| Compound | Space group | Case | Functional | Remark | Result | measured |
|---|---|---|---|---|---|---|
| AgP2BiSe6 | - | two-dimensional crystal | HSE06@PBE | - | calculated energy gap 2.4 eV | - |
| Pb2ZrTiO6 (PZT 50/50) | P4mm, no. 99 | +1.5% [100] uniaxial strain, lateral dimensions fixed | DFT (PBEsol) | - | average nearest-neighbor distance 2.065 Å; shortest center-to-vertex distance in the Zr coordination polyhedron 1.955 Å; distance from zirconium to the furthest atom in its first coordination sphere 2.072 Å | - |
| Lu3Sb5O12 | I-43m, no. 217 | - | r²SCAN0 | - | calculated energy gap 5.1 eV | - |
| antifluorite lithium selenide | - | - | DFT (r2SCAN) | - | V/N 18 Å³/atom | volume 18.05 Å³/atom (diffraction) |
| InAlN2 (indium aluminum nitride) | Cm, no. 8 | - | HSE06@PBE | - | calculated minimum vertical band gap 2.232 eV | Al0.5In0.5N (alloy, wurtzite, P63mc): optical gap 2.56 eV (film, sputtered on sapphire, degenerate n-type 10^20-10^21 cm-3, Burstein-Moss shifted) |
| InGa4P5 | I-4 | - | GFN1-xTB (tight binding) | without LO-TO splitting | top zone-centre optical mode 349 1/cm | - |
| Zn6Se5Te | R3, no. 146 | - | PET-OMAD-S (machine-learned potential) | - | Voigt–Reuss–Hill shear modulus 26.47 GPa; VRH Young's modulus 69.09 GPa; C11 96.50 GPa; C12 45.08 GPa; C13 33.59 GPa; C33 114.7 GPa | - |
| LaY3N4 (lanthanum yttrium nitride) | Cmmm, no. 65 | - | r²SCAN0 | - | calculated minimum vertical band gap 2.040 eV | - |